First-principles data

As measured, unstrained AlN (P63mc) has a volume of 10.43 Å³/atom (diffraction). According to LDA, wurtzite AlN (P63mc, #186) (+0.75% (0001) biaxial strain) has a mean atomic volume of 10.3 Å³ per atom.
According to PBE+D3(BJ), ZnSiN2 (P-6m2, #187) (P = 6 GPa) has a volume change of -5.071 %.
According to GGA-PBEsol, AlInCu2O4 (C2/m, #12) ((010)-plane biaxial strain: +1%, cell clamped out of plane) has a calculated direct gap E_g,dir of 1.027 eV.
According to r²SCAN, ZrTaSi2 (R-3m, #166) (-2% (0001) biaxial strain) (remark: doubtful) has an average Fermi velocity of 5.124 10⁵ m/s.
According to r²SCAN, TiPtSe4 (P2/m) (on the lattice of TiPtS4) (remark: doubtful) has a D(E) averaged from about 0.2 eV below to about 0.2 eV above E_F of 0.192 states/eV per atom.
According to PET-MAD-S 1.6 (machine-learned potential), TlHgCl3 (Pm-3m) (remark: without LO-TO splitting) has a highest Γ-point phonon frequency of 244 cm-1.
At the PBE+D3(BJ) level, HgZnS2 (P63mc) (+2.25% uniaxial strain along [1-100], other dimensions held) shows a directionally averaged hole effective mass (harmonic mean) of 0.215 mₑ, a strain-induced change in total energy of 3.046 meV atom⁻¹ and an applied uniaxial stress (σ > 0 for tension) of 1.914 GPa.
At the GGA-PBEsol level, In3Sc2YN6 (C2/m, #12) (-0.8% [010] uniaxial strain) (remark: doubtful: the gap is so narrow that the bands may be inverted) shows a directionally averaged hole effective mass (harmonic mean) of 0.525 mₑ.
At the PET-OMat-S+D3(BJ) (machine-learned potential) level, B2NP (C2/m, #12) (P = 1.5 GPa) shows a mean atomic volume of 11.2 Å³ per atom.
At the GGA-PBEsol level, VZrHf2 (Imm2, #44) (-0.5% (001) biaxial strain) shows a D(E) averaged from about 0.2 eV below to about 0.2 eV above E_F of 1.348 states/eV per atom, an average Fermi velocity of 2.259 10⁵ m/s, a spin polarization near the Fermi level of -32.88 % and a largest atomic spin magnetic moment of 1.724 Bohr magnetons.
According to LDA, YSc2Al3N6 (Cm) has a directionally averaged hole effective mass (harmonic mean) of 0.510 mₑ.
At the GGA-PBE level, InGaAlN3 (Imm2) (remark: without LO-TO splitting) shows a highest Γ-point phonon frequency of 599 cm-1.
At the GW (G0W0 from PBE) level, elpasolite BiNaCs2F6 (Fm-3m, #225) shows a calculated direct gap E_g,dir of 7.870 eV.
At the GLLB-SC level, ordered AlP0.5As0.5 (R3m, #160) (+3% (0001) biaxial strain) shows a calculated E_gap of 2.39 eV.
According to GGA-PBEsol, InSc2 (P63/mmc, #194) (-3.6% (10-10) biaxial strain) has a mean atomic volume of 21.3 Å³ per atom.
At the GGA-PBEsol level, orthorhombic perovskite TiBaO3 (remark: doubtful) shows a directionally averaged hole effective mass (harmonic mean) of 1.155 mₑ.